Simulation summary

LDA predicts that a free-standing 2D crystal of ordered GaTe0.5Se0.5 [Cm, No. 8] (2 monolayers) (remark: doubtful) has an EA of 4.2 eV.
r2SCAN gives ordered Hf0.5Zr3.5CN3 [Pm, No. 6] an average nearest-neighbor distance around Hf (CN = 6) of 2.252 angstrom and an average nearest-neighbor distance around Zr (CN = 6) of 2.314 angstrom.
PBE gives the (100) face of O3 Pd1 Sr2 [Immm, No. 71] (5.4-Å-thick slab) a specific surface energy of 1.4 J m-2.
PBE gives a neutral iodine monovacancy in Ca3 I3 P1 [Pm-3m, No. 221] (supercell of 28 atoms) a calculated widest gap in the density of states around EF of 0.716 eV and a calculated energy gap between occupied and unoccupied states of 0.521 eV.
HSE06 gives the (110) face of zinc-blende CdO (5.5-Å-thick slab) a calculated electronic band gap of 1.9 eV. When bulk CdO (Fm-3m) is measured, the optical gap is 2.5 eV (direct).
PBEsol gives Ir1 Ru1 [C2/m, No. 12] a density of states N(E) averaged over approximately EF ± 0.4 eV of 0.925 states/eV per atom, a directionally averaged bare plasma frequency of 8.023 eV, a product of resistivity and electron mean free path, averaged over directions of 4.968 10⁻¹⁶ Ω m² and a ΔE_mix vs. P63/mmc Ru and P63/mmc Ir of -79.78 meV/atom.
PBEsol+D3(BJ) gives a neutral antimony monovacancy (next to 1 Al and 3 In) in ordered In0.2Ga0.4Al0.4Sb [Cm, No. 8] (30-atom cell, μi = μi(pure element)) (remark: doubtful: it includes the strain energy of another functional's geometry) an energy of formation of 2.4 eV.
LDA gives C1 Hf4 N3 [Pm-3m, No. 221] (remark: doubtful) a density of states N(E) averaged over approximately EF ± 0.4 eV of 0.256 states/eV per atom.
PBEsol predicts that O3 Ru1 Sr1 [I4/mcm, No. 140] has a magnetic moment of 0.3 Bohr magnetons per atom. Experimentally, O3 Ru1 Sr1 (orthorhombic perovskite, Pnma) has a saturation moment per atom of 0.32 μB (single crystal, magnetization).
r2SCAN gives the (001) surface of Mg2ZnO3 [Immm] (9.1 Å film) a valence band maximum below the vacuum level of 4.6 eV.
MACE-MPA-0+D3(BJ) (machine-learned potential) predicts that a neutral S-on-Mo antisite in WMoS2Se2 [P3m1] (24-atom cell, from the pure elements) has an energy of formation of 4.9 eV.
PBEsol gives the (11-20) surface of Sc2InAlN4 [R-3m] (6.3 Å film) a valence band maximum below the vacuum level of 4.2 eV.
HSE06@PBE predicts that CdZn2S3 [I-4m2] has a calculated electronic band gap of 2.6 eV.
PET-OMAD-S (machine-learned potential) predicts that As1 Ca3 Hg3 P2 [P-6, No. 174] (remark: doubtful: the cell and its end members may not have kept one structure) has a mixing enthalpy with respect to P-62m CaHgAs and P-62m CaHgP of 1.237 meV/atom.
PW91 gives C1 O2 [P3121, No. 152] a calculated widest gap in the density of states around EF of 6.143 eV and a calculated energy gap between occupied and unoccupied states of 6.143 eV.
MS2 gives the (001) surface of RhSi [P21/c] (10.2 Å film) a density of states N(E) averaged over approximately EF ± 0.2 eV of 0.296 states/eV per atom.
PBE gives the (110) face of Co1 Ni1 Si2 [Pmc21, No. 26] (11.0-Å-thick slab) a specific surface energy of 1.7 J m-2.
PBE gives the (001) face of MnP-type PdSi [Pnma, No. 62] (12.4-Å-thick slab) a density of states N(E) averaged over approximately EF ± 0.2 eV of 0.476 states/eV per atom.
r2SCAN predicts that the (100) face of Hf4 N3 [I4/mmm, No. 139] (9.0-Å-thick slab) has a calculated electronic band gap of 0.0 eV.
HSEsol gives the (11-20) face of ordered AlP0.5As0.5 [R3m, No. 160] (9.9-Å-thick slab) a valence band maximum below the vacuum level of 6.0 eV.
PBEsol gives MnP-type FeP (with +4.5% equibiaxial strain applied parallel to (001)) a length of lattice vector a of 5.328 angstrom, a cell parameter along the b axis of 3.140 angstrom and a c of 5.545 angstrom. Experimentally, FeP (orthorhombic MnP-type, Pnma) has a = 5.197, b = 3.099, c = 5.794 Å (300 K, Pnma setting, diffraction, on the paper's own axes).
PET-MAD-S 1.6 (machine-learned potential) predicts that the (11-20) face of As1 Au2 La2 Sn1 [P-6m2, No. 187] (9.4-Å-thick slab) has a specific surface energy of 0.9 J m-2.
PBE+D3(BJ) gives the (11-20) surface of SnSiC2 [P3m1] (5.0 Å film) (remark: doubtful: it includes the strain energy of another functional's geometry) a specific surface energy of 2.1 J m-2.
PBE+D3 predicts that a neutral antimony antisite on the tellurium site (site 4 of 6) in a sheet of Bi1 Sb3 Te6 (20-atom cell, μi = μi(pure element)) (remark: doubtful: it includes the strain energy of another functional's geometry) has an energy of formation of 1.0 eV.